- GaAlAs2 (space group P3m1, #156), neutral Al-on-As antisite defect (Al_As) (next to 3 Al and 1 Ga), 36-atom supercell at -0.8% (0001) epitaxial strain: PBE+D3 net spin magnetic moment per cell 0.088 μ_B, largest atomic spin magnetic moment 0.007 μ_B
- Ba4Ge2Se4Te3S (space group Pm, #6): HSE06@PBE calculated band-gap energy 1.8 eV
- GeSi3C3Sn (space group P3m1, #156), neutral C vacancy (V_C) (site 1 of 3), -1.5% biaxial epitaxial strain on (0001) (ordered-phase indexing), 32-atom simulation cell: PBEsol density of states within about 0.4 eV of the Fermi energy 0.143 states/eV per atom
- NbIrGe (space group Pnma, #62), (001) slab, t_film = 3.7 Å: PBE E_vac − EF 4.2 eV
- Na4MgTe2BrCl (space group I4mm): PBE+D3(BJ) average volume per atom 26 Å³ per atom
- NaInS2 (space group R-3m, #166), (11-20) slab, t_film = 7.6 Å: PBEsol avg. NN distance rNN 2.561 angstrom, vertical distance between the film's topmost and bottommost nuclei 6.411 angstrom, shortest interatomic contact 2.468 angstrom
- CdHg3I2Br6 (space group Pmm2, #25): MACE-MPA-0+D3(BJ) (machine-learned potential) ΔHf -0.8 eV atom⁻¹
- Cu3TaSe2S2 (space group Cmm2, #35): MACE-MPA-0 (machine-learned potential) formation energy referenced to the P-43m phases of Cu3TaSe4 and Cu3TaS4 -1.829 meV/atom
- Al2Se3 (space group Cc), (010) surface, 10.0 Å film: PBEsol+D3 (remark: doubtful: it includes the strain energy of another functional's geometry) surface formation energy 0.6 J/m2
- TiB (space group Pnma): PET-OMat-S (machine-learned potential) average volume per atom 11 Å³ per atom [expt.: volume = 10.67 Å³/atom (diffraction)]
- monoclinic gallium oxide, (100) slab, t_film = 12.1 Å: PBEsol ionization potential 7.1 eV
- CrN (chromium nitride) (space group P-6m2, #187): PET-OMat-S (machine-learned potential) average volume per atom 8 Å³ per atom [expt.: CrN (Fm-3m): volume = 8.92 Å³/atom (diffraction)]
- AlVC2 (space group P63mc), neutral V vacancy, 32-atom cell: HSE06 net spin magnetic moment per cell 1 μ_B, largest atomic spin magnetic moment 0.144 μ_B
- HfZr3 (space group P63/mmc): PBEsol a-axis lattice constant 6.355 angstrom, cell parameter along the c axis 5.090 angstrom, D_calc 8.437 g/cm3, avg. NN distance rNN 3.134 angstrom, shortest interatomic contact 3.134 angstrom
- Janus PtSSe (space group P3m1), sheet, 1 layer: LDA (remark: doubtful) ionization potential 6.6 eV
- pyrite-type palladium diarsenide: LDA density of states within about 0.4 eV of the Fermi energy 0.270 states/eV per atom